Computed values

r2SCAN+D3(BJ) run on beta-germanium(IV) nitride (space group P63/m) finished: electron effective mass m* = 0.23 m₀
DFT (PBEsol) run on Ti2CuAl (space group P4/mmm) finished: electronic DOS in a window of about ±0.2 eV centered on the Fermi energy = 1.143 states/eV per atom, average electron speed at the Fermi level = 3.036 10⁵ m/s
PET-OMAD-S (machine-learned potential) run on Sr4ScNbO8 (space group C2/m), +1% strain applied along the [010] axis finished: mean atomic volume = 14.5 Å3/atom
LAK run on Cs4PdNiAs4 (space group C2/m) finished: theoretical smallest valence-to-conduction band gap at the same k-point = 0.855 eV
DFT (PBEsol) run on rhombohedral KNbO3 (space group R3m) finished: electron effective mass m* = 0.76 m₀
GFN1-xTB (tight binding) run on NiAs-type AlP (space group P63/mmc) (remark: without LO-TO splitting) finished: highest-frequency Γ mode without LO–TO splitting = 272 cm-1
DFT (PBE) run on Ni3Cu3Sn2 (space group Pmm2), -1% isotropic strain within the (001) plane (remark: doubtful) finished: average in-plane stress (σxx + σyy)/2 (tensile > 0) = -1.848 GPa
DFT (LDA) run on β-magnesium dichloride, +0.5% isotropic strain within the (0001) plane finished: lowest optical phonon frequency at Γ (imaginary shown as negative) = 164.4 cm-1
EDIP (force field) run on silicon (space group Ia-3), -1.5% isotropic strain within the (001) plane finished: mean atomic volume = 18.6 Å3/atom [experiment: unstrained Si (Ia-3): volume = 18.26 Å³/atom (diffraction)]
DFT (LDA) run on ordered Mg0.6Zn0.4Se (space group I4/mmm) finished: mean atomic volume = 19.3 Å3/atom
PBE+D3(BJ) run on indium monotelluride (space group P63/mmc) finished: Hill shear modulus = 13.20 GPa, Hill-averaged Young's modulus = 33.41 GPa, C11 = 51.68 GPa, C12 = 17.01 GPa, C13 = 11.26 GPa
SevenNet-l3i5 (machine-learned potential) run on TiNbCSi (space group R3m) finished: E_form = -0.73 eV atom⁻¹
DFT (r2SCAN) run on cubic barium chloride, under uniaxial strain of +1.5% in the [001] direction, other dimensions fixed finished: electron effective mass m* = 0.41 m₀
DFT (PBEsol) run on MgZnO2 (space group P3m1), -1.5% biaxial strain in the (0001) plane finished: low-frequency dielectric constant = 7.4
SevenNet-0 (machine-learned potential) run on Mo3MnN4 (space group P2/m) finished: incompressibility = 291 GPa
DFT (PBE) run on Ca2CuFeO4 (space group P4/mmm), +3.6% isotropic strain within the (001) plane finished: magnetization M = 0.43 μ_B/atom